PET-MAD-S 1.6 (machine-learned potential) run on W₇Ta (Immm) (remark: without LO-TO splitting) finished: maximum zone-center phonon frequency (no LO-TO splitting) = 198 cm^-1
PET-MAD-S 1.6 (machine-learned potential) run on Nb3Zn2 (I4/mmm) (remark: without LO-TO splitting) finished: maximum zone-center phonon frequency (no LO-TO splitting) = 215 cm^-1
SevenNet-0 (machine-learned potential) run on ordered Al₀.₅Ga₀.₅N (R-3m) (remark: without LO-TO splitting) finished: maximum zone-center phonon frequency (no LO-TO splitting) = 728 cm^-1
GFN1-xTB (tight binding) run on NbMo3S4Se4 (P-6m2) (remark: doubtful: it relaxed to a cell whose proportions differ from the given one's by over 8%; without LO-TO splitting) finished: maximum zone-center phonon frequency (no LO-TO splitting) = 396 cm^-1
LDA run on CdSr₂O₂I₂ (C2/m) (remark: without LO-TO splitting) finished: maximum zone-center phonon frequency (no LO-TO splitting) = 557 cm^-1
GFN1-xTB (tight binding) run on CuPt₈ (I4/mmm) (remark: without LO-TO splitting) finished: maximum zone-center phonon frequency (no LO-TO splitting) = 141 cm^-1
MACE-MPA-0 (machine-learned potential) run on Al₂Rh₄FeHg (P4/mmm) (remark: without LO-TO splitting) finished: maximum zone-center phonon frequency (no LO-TO splitting) = 288 cm^-1
MACE-MPA-0 (machine-learned potential) run on Al₆CuAgNi₂ (P3m1) (remark: without LO-TO splitting) finished: maximum zone-center phonon frequency (no LO-TO splitting) = 346 cm^-1
r2SCAN run on alpha-cristobalite germania (P4₁2₁2) (remark: without LO-TO splitting) finished: maximum zone-center phonon frequency (no LO-TO splitting) = 948 cm^-1 [experiment: GeO2 (rutile, P42/mnm): highest zone-centre phonon 870 cm⁻¹ (single crystal, nonpolarized backscattering Raman)]
PET-OMat-S (machine-learned potential) run on Zn₃Cd₃S₂Te₄ (P3m1) (remark: without LO-TO splitting) finished: maximum zone-center phonon frequency (no LO-TO splitting) = 291 cm^-1
HSE06 run on Ir₄TaCa₂Si₃ (P-4m2) (remark: without LO-TO splitting) finished: maximum zone-center phonon frequency (no LO-TO splitting) = 431 cm^-1
GFN1-xTB (tight binding) run on Pt8Pb (I4/mmm) (remark: without LO-TO splitting) finished: maximum zone-center phonon frequency (no LO-TO splitting) = 129 cm^-1
PBEsol run on orthorhombic indium tungstate (remark: without LO-TO splitting) finished: maximum zone-center phonon frequency (no LO-TO splitting) = 1014 cm^-1
PBEsol run on ordered Hf₀.₇₅Zr₀.₂₅O₂ (P-42m) (remark: without LO-TO splitting) finished: maximum zone-center phonon frequency (no LO-TO splitting) = 718 cm^-1
PET-OMAD-S (machine-learned potential) run on VLaS₄ (I4₁/a) (remark: without LO-TO splitting) finished: maximum zone-center phonon frequency (no LO-TO splitting) = 468 cm^-1
r2SCAN+D3(BJ) run on C₁₀H₄Br₄N₂ (Cc), at 2 gigapascals (remark: without LO-TO splitting) finished: maximum zone-center phonon frequency (no LO-TO splitting) = 3230 cm^-1
SevenNet-l3i5 (machine-learned potential) run on Ni₃Ru₂Co₂ (R3m) (remark: without LO-TO splitting) finished: maximum zone-center phonon frequency (no LO-TO splitting) = 352 cm^-1
optB88-vdW run on HfPd2In (P4/mmm) (remark: without LO-TO splitting) finished: maximum zone-center phonon frequency (no LO-TO splitting) = 154 cm^-1
PET-MAD-S 1.6 (machine-learned potential) run on Ti4ZrC2Se (P-6m2) (remark: without LO-TO splitting) finished: maximum zone-center phonon frequency (no LO-TO splitting) = 578 cm^-1
PET-OMat-S (machine-learned potential) run on Ni₂CaSb₂ (P4/nmm) (remark: without LO-TO splitting) finished: maximum zone-center phonon frequency (no LO-TO splitting) = 225 cm^-1
PBEsol run on NbB12 (Fm-3m) (remark: without LO-TO splitting) finished: maximum zone-center phonon frequency (no LO-TO splitting) = 1139 cm^-1
LDA run on CsAgF₄ (cesium tetrafluoroargentate(III)) (P4/mmm) (remark: without LO-TO splitting) finished: maximum zone-center phonon frequency (no LO-TO splitting) = 575 cm^-1
PET-OMat-S (machine-learned potential) run on V₂TaC₂ (P6₃/mmc) (remark: without LO-TO splitting) finished: maximum zone-center phonon frequency (no LO-TO splitting) = 644 cm^-1
SevenNet-0 (machine-learned potential) run on AuCr₄GeC₂ (P-6m2) (remark: without LO-TO splitting) finished: maximum zone-center phonon frequency (no LO-TO splitting) = 590 cm^-1
MACE-MPA-0 (machine-learned potential) run on Fe₃N (triiron nitride) (P-6m2) (remark: without LO-TO splitting) finished: maximum zone-center phonon frequency (no LO-TO splitting) = 392 cm^-1
PBEsol run on CaBaP (P4/nmm) (remark: without LO-TO splitting) finished: maximum zone-center phonon frequency (no LO-TO splitting) = 243 cm^-1
r2SCAN run on Ag₃BrI₂ (Imm2) (remark: without LO-TO splitting) finished: maximum zone-center phonon frequency (no LO-TO splitting) = 127 cm^-1
PBEsol run on Sc₃O (P6₃/mcm) (remark: without LO-TO splitting) finished: maximum zone-center phonon frequency (no LO-TO splitting) = 552 cm^-1
PET-OMat-S (machine-learned potential) run on Sn₄Co₂Ag (R-3m) (remark: without LO-TO splitting) finished: maximum zone-center phonon frequency (no LO-TO splitting) = 196 cm^-1
PBEsol run on ordered Al₀.₈Ga₀.₂N (I-4m2) (remark: without LO-TO splitting) finished: maximum zone-center phonon frequency (no LO-TO splitting) = 835 cm^-1
SevenNet-0 (machine-learned potential) run on MoCu8 (I4/mmm) (remark: without LO-TO splitting) finished: maximum zone-center phonon frequency (no LO-TO splitting) = 245 cm^-1
PBEsol run on Ag₃Ni₁₂Pd (P4/mmm) (remark: without LO-TO splitting) finished: maximum zone-center phonon frequency (no LO-TO splitting) = 272 cm^-1